DFT results

crystal, symmetry, system, functional, remark, result, experimental value
Al₃NAs₂, "I4̄m2, No. 119", -0.75% [110] uniaxial strain, M06-SX, -, calculated band gap 1.12 eV, -
Zn₂Cd₂SeTe₃, "P3m1, No. 156", -, r2SCAN meta-GGA, -, energy of formation -0.56 eV/atom, -
AgCu₇P₄, "P4̄3m, No. 215", -, r2SCAN meta-GGA, -, volume 14.1 Å³/atom, -
LaScTe, P4/nmm, -, r2SCAN meta-GGA, -, "Drude plasma energy (mean over directions) 2.869 eV; Drude plasma energy (in the basal plane) 3.098 eV; Drude plasma energy (along c) 2.347 eV; resistivity times mean free path, ρλ (mean over directions) 22.61 10⁻¹⁶ Ω m²; resistivity times mean free path, ρλ (in the basal plane) 20.06 10⁻¹⁶ Ω m²; resistivity times mean free path, ρλ (along c) 30.30 10⁻¹⁶ Ω m²", -
PbO₂ (lead dioxide), "Pnnm, No. 58", -, SevenNet-l3i5 (machine-learned potential), -, volume 14.7 Å³/atom, PbO2 (P42/mnm): volume 13.87 Å³/atom (diffraction)
CdZn4Se4Te, Imm2, -, vdW-DF-cx, doubtful: it includes the strain energy of another functional's geometry, energy of formation -0.54 eV/atom, -
NiSi (nickel monosilicide), "Immm, No. 71", -, WC, -, calculated band gap 0.00 eV, "NiSi (Pnma): band gap 0 eV (metallic, no gap)"
TaCr, Pm-3m, -, r2SCAN meta-GGA, without LO-TO splitting, top optical phonon 259 cm-1, -
NbAs (niobium arsenide), "I4₁md, No. 109", "biaxially strained by +2% in the (110) plane, cell otherwise fixed", r2SCAN meta-GGA, -, mean distance to the nearest neighbour 2.639 Å; shortest distance from As to its first shell of neighbours 2.639 Å; longest distance from As to its first shell of neighbours 2.685 Å, -
KRbSeS, "P3m1, No. 156", -, r²SCAN50, -, calculated band gap 4.57 eV, -
Sn₂Ni₃Cu₃, "Fmmm, No. 69", -1.5% biaxial strain parallel to (100), optB88-vdW, -, density of states within about 0.2 eV of the Fermi level 0.530 states/eV per atom, -
Cd2HgZnSe3S, Pmm2, +2.4% biaxial strain in the (001) plane, HSE06 hybrid DFT, -, calculated band gap 1.17 eV, -
Ca₄P₂HI, "R3̄m, No. 166", -, GGA-PBEsol, -, energy of formation -1.18 eV/atom, -
Cd₅S₄Se, "I4̄, No. 82", -, HSE06 hybrid DFT, -, calculated band gap 1.99 eV, -
AlBiSb₂S₆, "R3m, No. 160", -, DD-r²SCANH, -, calculated smallest direct gap 1.299 eV, -
AlCd₂PO₂, "Cmc2₁, No. 36", -, GGA-PBEsol, -, mean electron mass 0.13 m_e, -